Computed values

We ran r2SCAN+rVV10 on Ge2MnSe4 in R-3m and found that its a-axis lattice constant is 3.710 angstrom, its c-axis length is 38.64 angstrom, its density is 5.580 g/cc, its avg. NN distance rNN is 2.556 angstrom, its shortest Ge nearest-neighbour distance is 2.547 angstrom and its maximum distance from Ge to its first-shell neighbors is 2.547 angstrom.
We ran DFT (r2SCAN) on tetragonal Au2ScSb in I4/mmm, no. 139 and found that its a-axis lattice constant is 4.231 angstrom, its c-axis length is 8.901 angstrom, its density is 11.69 g/cc and its avg. NN distance rNN is 2.992 angstrom.
When TiSi (Pnma) is measured, a = 6.55, b = 3.64, c = 4.99 Å (published cell of synthetic TiSi, on the paper's own axes). When unstrained TiSi (Pnma) is measured, the density is 4.32 g/cm³ (X-ray). We ran DFT (r2SCAN) on FeB-type TiSi (+1.6% biaxial strain in the (100) plane) and found that its a-axis lattice constant is 6.421 angstrom, its lattice parameter b is 3.693 angstrom, its c-axis length is 5.067 angstrom, its density is 4.199 g/cc, its avg. NN distance rNN is 2.501 angstrom and its shortest Si nearest-neighbour distance is 2.416 angstrom.
When tetragonal FeTi2H2 in I4/mmm, no. 139 is calculated with DFT (r2SCAN), the a-axis lattice constant is 2.911 angstrom, the c-axis length is 11.05 angstrom, the density is 5.450 g/cc and the avg. NN distance rNN is 2.046 angstrom.
Experiment gives unstrained SnHgCu2S4 (I-42m) a = 5.582, c = 10.893 Å (powder XRD). Experiment gives unstrained SnHgCu2S4 (tetragonal, I-42m) a density of 5.66 g/cm³ (X-ray density). When stannite SnHgCu2S4 (+1% uniaxial strain along [110]) is calculated with DFT (r2SCAN), the a-axis lattice constant is 5.617 angstrom, the c-axis length is 10.85 angstrom, the density is 5.574 g/cc, the avg. NN distance rNN is 2.360 angstrom, the shortest Cu nearest-neighbour distance is 2.309 angstrom and the maximum distance from Cu to its first-shell neighbors is 2.313 angstrom.
When rhombohedral ordered In0.4Al0.6N in R3m, no. 160 (at 20 GPa) is calculated with DFT (r2SCAN), the a-axis lattice constant is 3.146 angstrom, the c-axis length is 39.47 angstrom, the density is 5.605 g/cc, the avg. NN distance rNN is 1.874 angstrom, the shortest Al nearest-neighbour distance is 1.801 angstrom and the maximum distance from Al to its first-shell neighbors is 1.905 angstrom.
We ran DFT (r2SCAN) on Sr2OIBr in Ima2 (-0.75% biaxial strain in the (100) plane) and found that its a-axis lattice constant is 6.403 angstrom, its lattice parameter b is 12.41 angstrom, its c-axis length is 7.535 angstrom, its density is 4.415 g/cc, its avg. NN distance rNN is 2.714 angstrom and its shortest Br nearest-neighbour distance is 3.145 angstrom.
We ran DFT (r2SCAN) on cubic WPbO3 in Pm-3m, no. 221 and found that its a-axis lattice constant is 4.001 angstrom, its density is 11.38 g/cc, its avg. NN distance rNN is 2.166 angstrom and its avg. distance from Pb to its 12 NNs is 2.829 angstrom.
When Sr2As2O2Te3 in C2/m is calculated with DFT (r2SCAN), the a-axis lattice constant is 13.94 angstrom, the lattice parameter b is 4.118 angstrom, the c-axis length is 9.621 angstrom, the density is 5.305 g/cc, the avg. NN distance rNN is 2.322 angstrom and the lattice parameter β (conventional cell) is 123.0 °.
In the lab, unstrained BaS3 (P-421m) shows a density of 3.94 g/cm³. We ran DFT (r2SCAN) on BaS3 in Aea2 (+2.4% uniaxial strain along [010]) and found that its a-axis lattice constant is 6.963 angstrom, its lattice parameter b is 8.837 angstrom, its c-axis length is 7.461 angstrom, its density is 3.378 g/cc, its avg. NN distance rNN is 2.343 angstrom and its shortest Ba nearest-neighbour distance is 3.137 angstrom.
When tetragonal Mo6VTi in P4/mmm, no. 123 is calculated with DFT (r2SCAN), the a-axis lattice constant is 4.419 angstrom, the c-axis length is 6.259 angstrom, the density is 9.162 g/cc and the avg. NN distance rNN is 2.701 angstrom.
When trigonal AlInAsSb in P3m1, no. 156 is calculated with DFT (r2SCAN), the a-axis lattice constant is 4.331 angstrom, the c-axis length is 7.114 angstrom, the density is 4.864 g/cc and the avg. NN distance rNN is 2.564 angstrom.
Measurements on AlSb (zincblende, F-43m) find a density of 4.3 g/cm³ (300 K). We ran DFT (r2SCAN) on wurtzite AlSb and found that its a-axis lattice constant is 4.354 angstrom, its c-axis length is 7.178 angstrom, its density is 4.191 g/cc and its avg. NN distance rNN is 2.672 angstrom.
When triclinic YPSe4 in P-1, no. 2 (at 1.5 GPa) is calculated with HSE06+D3, the a-axis lattice constant is 6.613 angstrom, the lattice parameter b is 6.767 angstrom, the c-axis length is 6.946 angstrom, the density is 4.710 g/cc, the avg. NN distance rNN is 2.291 angstrom and the shortest P nearest-neighbour distance is 2.150 angstrom.
In the lab, unstrained CoSi2 (Fm-3m) shows a density of 4.9 g/cm³ (300 K). In the lab, unstrained CoSi2 (cubic, Fm-3m) shows a = 5.364 Å. We ran DFT (r2SCAN) on fluorite-type CoSi2 (-3% uniaxial strain along [111]) and found that its a-axis lattice constant is 5.292 angstrom, its density is 5.164 g/cc, its avg. NN distance rNN is 2.267 angstrom, its shortest Si nearest-neighbour distance is 2.267 angstrom, its maximum distance from Si to its first-shell neighbors is 2.300 angstrom and its mean transverse normal strain is 0.832 %.
We ran DFT (r2SCAN) on trigonal Al4CuAg in P3m1, no. 156 and found that its a-axis lattice constant is 2.824 angstrom, its c-axis length is 13.36 angstrom, its density is 5.029 g/cc and its avg. NN distance rNN is 2.707 angstrom.